First-principles data

* Hf6Fe16Si7 (hafnium iron silicide) (Cm), NSP calculation: r2SCAN cell volume per atom 12 Å³/atom
* As2TeSe2 (P21/c): r2SCAN cell volume per atom 30 Å³/atom
* NaW2O6 (sodium tungsten oxide) (Fm-3m): r2SCAN cell volume per atom 13 Å³/atom
* Na4Sr2SiAs4 (Cmc21): HSE06 cell volume per atom 27 Å³/atom
* Co8Ni (I4/mmm): r2SCAN cell volume per atom 11 Å³/atom
* Sc5Hf3N8 (scandium hafnium nitride) (R-3m): r2SCAN+rVV10 cell volume per atom 11 Å³/atom
* ZnC4H2O4·2H2O (P21/c): r2SCAN+rVV10 cell volume per atom 9 Å³/atom; vs experiment: volume 9.06 Å³/atom (298 K, diffraction)
* BaAl2O(BO3)2 (R32): r2SCAN+rVV10 cell volume per atom 15 Å³/atom
* K4CdO3 (potassium cadmium oxide) (Cc): r2SCAN+rVV10 cell volume per atom 21 Å³/atom
* FeIrO4 (I41md): r2SCAN cell volume per atom 10 Å³/atom
* LaMgH5 (lanthanum magnesium hydride) (Cmcm): r2SCAN cell volume per atom 10 Å³/atom
* Ba2MgUO6 (barium magnesium uranium oxide) (Fm-3m): r2SCAN cell volume per atom 15 Å³/atom
* La5Ge2Bi2 (Cmce): r2SCAN+rVV10 cell volume per atom 32 Å³/atom
* α-Zr (P63/mmc): PBEsol cell volume per atom 22 Å³/atom; vs experiment: volume 23.28 Å³/atom (diffraction)
* LuTa3O9 (lutetium tantalum oxide) (P21/m): HSE06 cell volume per atom 12 Å³/atom
* Hg8Cd7IrTe8Se8 (P1): r2SCAN+rVV10 cell volume per atom 31 Å³/atom
* ZrRhSb (F-43m): r2SCAN cell volume per atom 21 Å³/atom
* RbGdO2 (rubidium gadolinium oxide) (R-3m): r2SCAN cell volume per atom 18 Å³/atom; vs experiment: volume 17.79 Å³/atom (diffraction)
* intermetallic Ag8In (I4/mmm): r2SCAN cell volume per atom 18 Å³/atom
* FeZn (P4/nmm): r2SCAN cell volume per atom 13 Å³/atom
* TiTaO4 (I41md): r2SCAN cell volume per atom 11 Å³/atom
* HfZr3O (hafnium zirconium oxide) (Pm-3m): r2SCAN cell volume per atom 19 Å³/atom
* CuZn2AlTe4 (copper zinc aluminum telluride) (I-42m): HSE06+D3 cell volume per atom 27 Å³/atom
* ZnVB4C16N16 (P-3m1): r2SCAN+rVV10 cell volume per atom 15 Å³/atom